DFT results

Eu(OH)2·H2O in Pmc21 / PBE / V/N: 10 Å³ per atom
tetragonal intermetallic MnIrSn in P4/nmm / r2SCAN / V/N: 18 Å³ per atom [expt.: MnIrSn (F-43m): volume = 19.69 Å³/atom (diffraction)]
orthorhombic Ni2MnCl6 (nickel manganese chloride) in Pnnm / r2SCAN+U+rVV10 / V/N: 20 Å³ per atom
NbBr4 in Fdd2 / r2SCAN+D4 / V/N: 29 Å³ per atom [expt.: NbBr4 (C2/m): volume = 28.93 Å³/atom (298 K, diffraction)]
BiRuSe in P21/c / r2SCAN+rVV10 / V/N: 21 Å³ per atom
tetragonal AlSi7 (aluminum silicide) in I-42m / PBE / V/N: 21 Å³ per atom
monoclinic Rb2SrPtSe5 (rubidium strontium platinum selenide) in P21/m, spin polarisation off / r2SCAN+rVV10 / V/N: 29 Å³ per atom
monoclinic ZnCoMnO3 (zinc cobalt manganese oxide) in Cc / r2SCAN / V/N: 12 Å³ per atom
orthorhombic GaO (gallium oxide) in Imm2 / r2SCAN / V/N: 15 Å³ per atom
LaAgAu in Cmcm / r2SCAN / V/N: 24 Å³ per atom
tetragonal Sr2Mn2CmO7 in I4/mmm / r2SCAN / V/N: 12 Å³ per atom
cubic intermetallic HfVCo2 in Fm-3m / r2SCAN / V/N: 14 Å³ per atom
Ba3La2Ge3 in P63/mcm / r2SCAN / V/N: 35 Å³ per atom
triclinic NaMn(OH)4 in P-1 / r2SCAN+U+rVV10 / V/N: 9 Å³ per atom
monoclinic Y2OsIr3B4 (yttrium osmium iridium boride) in C2 / PBE / V/N: 15 Å³ per atom
orthorhombic intermetallic MgPd2 in Immm / r2SCAN / V/N: 15 Å³ per atom
monoclinic NaAuSe2 (sodium gold selenide) in P21/c / r2SCAN+rVV10 / V/N: 24 Å³ per atom [expt.: volume = 23.74 Å³/atom (diffraction)]
orthorhombic Hf3Os2RhP3 (hafnium osmium rhodium phosphide) in Amm2 / r2SCAN / V/N: 15 Å³ per atom
monoclinic Na3Ag2Cu(CN)6 in C2/m / r2SCAN / V/N: 17 Å³ per atom
tetragonal Sr3Ru2Tc2O12 (strontium ruthenium technetium oxide) in P-4 / r2SCAN / V/N: 12 Å³ per atom
Mo2N in P-31m / r2SCAN / V/N: 12 Å³ per atom [expt.: Mo2N (I41/amd): volume = 11.76 Å³/atom (diffraction)]
LiCaAlF6 in P31c / HSE06 / V/N: 12 Å³ per atom [expt.: LiCaAlF6 (P-31c): volume = 11.63 Å³/atom (diffraction)]
orthorhombic intermetallic Ca2RuCu in Amm2 / r2SCAN / V/N: 23 Å³ per atom
rhombohedral Mo4Ir15P (molybdenum iridium phosphide) in R-3m / r2SCAN / V/N: 14 Å³ per atom
orthorhombic MgS2 (magnesium sulfide) in Pnnm / HSEsol / V/N: 19 Å³ per atom
BaGaSn2 in P4/nmm / r2SCAN / V/N: 32 Å³ per atom
yavapaiite (KFe(SO4)2) / r2SCAN+U / V/N: 14 Å³ per atom [expt.: volume = 13.72 Å³/atom (diffraction)]
orthorhombic Ti4B5O in Cmcm / r2SCAN / V/N: 9 Å³ per atom
hexagonal TiPdGe (titanium palladium germanide) in P-62m / PBE / V/N: 16 Å³ per atom [expt.: volume = 15.52 Å³/atom (293 K, diffraction)]
tetragonal Fe2TeO6 in P42/mnm / PBE / V/N: 11 Å³ per atom [expt.: volume = 10.69 Å³/atom (diffraction)]
Cs2S in P63/mmc / r2SCAN+rVV10 / V/N: 37 Å³ per atom [expt.: Cs2S (Pnma): volume = 39.93 Å³/atom (diffraction)]
Mn2O3 in Pbcn / r2SCAN+U+rVV10 / V/N: 10 Å³ per atom [expt.: Mn2O3 (Ia-3): volume = 10.44 Å³/atom (diffraction)]